With vdW-DF-cx, we obtain for hexagonal MoP a volume of 14 Å^3/atom. In the lab, it shows a volume of 14.35 Å³/atom (diffraction). Calculations on NiFeSe2 (nickel iron selenide) in P-4m2 with r²SCAN+rVV10 (remark: not the ground state; doubtful) yield a volume of 19 Å^3/atom. Calculations on Sn4STe3 in R-3m with PET-OMAD-S (machine-learned potential) yield a volume of 29 Å^3/atom. Calculations on Gd2La2ON3 in Pm with DFT-HSE06 yield a volume of 17 Å^3/atom. With DFT-HSE06, we obtain for ZrRuTe in F-43m (+0.8% uniaxial strain along [111]) a volume of 20 Å^3/atom. With DFT-PBEsol, we obtain for ZnGePAs in R3m (at 1 GPa) a volume of 21 Å^3/atom. With vdW-DF-cx, we obtain for MgAu2SiSe4 in I-42m a volume of 25 Å^3/atom. Calculations on CaAg2Te2 (calcium silver telluride) in P-3m1 with DFT-PBEsol yield a volume of 26 Å^3/atom. With PET-MAD-S 1.6 (machine-learned potential), we obtain for PdAl intermetallic in P213 a volume of 14 Å^3/atom. Calculations on HfFeIrTl intermetallic in F-43m with revTPSS yield a volume of 16 Å^3/atom. With DFT-r2SCAN, we obtain for NiAl5 intermetallic in C2/m a volume of 14 Å^3/atom. Calculations on CuTl3P2Te2 in P-4m2 with PET-MAD-S 1.6 (machine-learned potential) yield a volume of 30 Å^3/atom.